At the r2SCAN level, La₂Pd₂PBiO₂ (space group P4mm, tetragonal) (remark: without LO-TO splitting) shows an ω_max(Γ) of 383 cm^-1.
At the LDA level, orthorhombic tridymite (SiO2) (space group C2221) (-2% uniaxial strain along [001]) shows an E_strain of 1.264 meV/atom and a uniaxial tensile stress (negative in compression) of -0.994 GPa.
In experiments on ScVO4 (I41/amd), the volume is 11.72 Å³/atom (diffraction). According to r2SCAN, zircon-type ScVO₄ (space group I4₁/amd, tetragonal) has a volume per atom of 11.7 Å^3/atom.
At the HSE06 level, AgHg2GaSe2S2 (space group Fmm2) shows an AgHg₂GaSe₄–AgHg₂GaS₄ mixing energy (I4̄2m endmembers as reference) of 6.062 meV/atom.